1. lead tetrafluoride (PbF$_{4}$) [No. 139], P = 8 GPa: GW (G0W0 from PBE) calculated smallest direct gap 3.768 eV
2. Fe$_{2}$O$_{6}$PbZr [No. 146]: PW91 calculated smallest direct gap 1.047 eV
3. ordered CdS$_{0.25}$Se$_{0.75}$ [No. 156]: PBE0@PBE calculated smallest direct gap 2.183 eV
4. 1T-tin disulfide, uniaxial [11-20] strain of -2%: PBE+D3(BJ) calculated smallest direct gap 1.822 eV [experimental value: unstrained SnS2 (P-3m1): smallest direct gap 2.88 eV (optical measurement)]
5. GeSiC2 [R3m]: PBE calculated smallest direct gap 2.056 eV
6. ordered HfNCl$_{0.5}$Br$_{0.5}$ [No. 25]: PBE calculated smallest direct gap 2.195 eV
7. AgAsClIn [No. 156], +2% equibiaxial strain in (0001): GW (G0W0 from PBE) calculated smallest direct gap 0.794 eV
8. Ba$_{2}$O$_{9}$Sn$_{3}$Sr [No. 10], same cell size and shape as Ba$_{2}$SrTi$_{3}$O$_{9}$: HSEsol calculated smallest direct gap 4.840 eV
9. BaPbSr2Hf4O12 [I4/mmm], +1% biaxial strain in the (001) plane: PBE calculated smallest direct gap 3.666 eV
10. cadmium metastannate (CdSnO$_{3}$) [No. 12]: r2SCAN calculated smallest direct gap 1.168 eV [experimental value: CdSnO3 (Pnma): band gap 3.0 eV (powder)]
11. Ba3ZrTi2O9 [Pmm2], at 1.5 GPa: HSE06 calculated smallest direct gap 3.976 eV
12. calcium hydride (CaH$_{2}$) [No. 225]: revPBE calculated smallest direct gap 3.017 eV